PtC10N2H8Cl4 (P-1): theory against experiment

Volume: calculated: r²SCAN+rVV10 12.33 Å³/atom | measured: 12.78 Å³/atom (150 K, diffraction)